First-principles data

Crystal  Symmetry  Case  Method  Remark  Static dielectric constant  expt.
triclinic MgBeGe₂AsP₃  #1  -  DFT-r2SCAN  -  11  -
MgGeO₃ ilmenite  -  uniaxial strain ∥ [0001]: -3%  DFT-PBEsol  -  11  unstrained MgGeO3 (Pbca): static permittivity = 6.8 (polycrystal, microwave dielectric measurement)
orthorhombic MgAs₂ (magnesium arsenide)  #33  -  DFT-r2SCAN  -  9  -
InAl4P5  Imm2  +4.5% shear strain between [100] and [001]  DFT-r2SCAN  -  10  -
orthorhombic Rb₃Br₂Cl  #63  -  DFT-PBEsol  -  6  -
Cs2TeS2  Cmc21  -  DFT-PBEsol  doubtful  10  -
thortveitite (Sc2Si2O7)  C2/m  +1.5% biaxial strain in the (100) plane  DFT-r2SCAN  -  10  -
Bi2In2S5O  P1  -0.75% biaxial strain in the (010) plane  DFT-r2SCAN  -  40  -
LiNbO2  P63/mmc  +2% biaxial strain in the (10-10) plane, other dimensions held  DFT-r2SCAN  -  17  -
Ga5AlN6  Cmmm  +1% biaxial strain in the (001) plane  DFT-r2SCAN  -  51  -
PbBiO2F  P21/m  +0.75% uniaxial strain along [001]  DFT-r2SCAN  -  27  -
CdZn3W4O16  P2  -  DFT-r2SCAN  -  18  -
monoclinic LiNaZnS₂ (lithium sodium zinc sulfide)  #15  -  DFT-r2SCAN  -  7  -
tetragonal B₅N₄Sb  #82  -  DFT-PBEsol  -  10  -
monoclinic ordered Cs₁.₅Rb₀.₅AuP  #6  -1.5% (001) biaxial strain  DFT-PBEsol  doubtful  14  -
rhombohedral ordered Mg₀.₂₅Cd₀.₂₅Zn₀.₅Te  #160  -  DFT-PBEsol  doubtful  11  -
RbLiCdSe2  I-4m2  -  DFT-r2SCAN  -  10  -
cubic BaY₂O₄ (barium yttrium oxide)  #227  -  DFT-r2SCAN  -  15  -
rhombohedral RbB₂NbO₆  #148  at the lattice parameters of KB₂NbO₆  r²SCAN+D3(BJ)-ATM  -  10  -
anatase-type TaNO  -  -  DFT-PBEsol  -  34  -
monoclinic ordered LiBS₀.₅TeSe₀.₅  #5  -  DFT-r2SCAN  -  9  -
α-B  R-3m  +2.25% uniaxial strain along [11-20]  DFT-PBEsol  -  10  unstrained B (phase not stated): static permittivity = 13 (at 0.5 MHz)
cubic MgZrF₆  -  -  SOGGA  -  5  -
Ca4P2HI  R-3m  -  DFT-r2SCAN  -  22  -
tetragonal Rb₄OSe  #123  -  DFT-r2SCAN  doubtful: two programs disagree under PBEsol  12  -
monoclinic ordered CaGa₂Se₁.₅S₂.₅  #6  -  DFT-r2SCAN  -  11  -
YMoN3  Ama2  -1.5% biaxial strain in the (010) plane  DFT-PBEsol  -  24  -
rhombohedral GaAl₂BP₄  #160  +1.2% (0001) biaxial strain  DFT-PBEsol  doubtful  12  -
hexagonal FrLuTe₂ (francium lutetium telluride)  #194  -  DFT-r2SCAN  -  12  -
scheelite-type BaWO4  I41/a  -  DFT-r2SCAN  -  9  static permittivity = 8.1 (scheelite, ceramic, at microwave frequency)
calcium ferrite-type SrIn₂O₄  -  uniaxial strain ∥ [001]: +1.2%  DFT-PBEsol  -  15  unstrained SrIn2O4 (Pnma): static permittivity = 12.3 (polycrystal, 96.5% dense, microwave dielectric measurement)
monoclinic Bi₂LuO₄F  #12  -  DFT-r2SCAN  -  50  -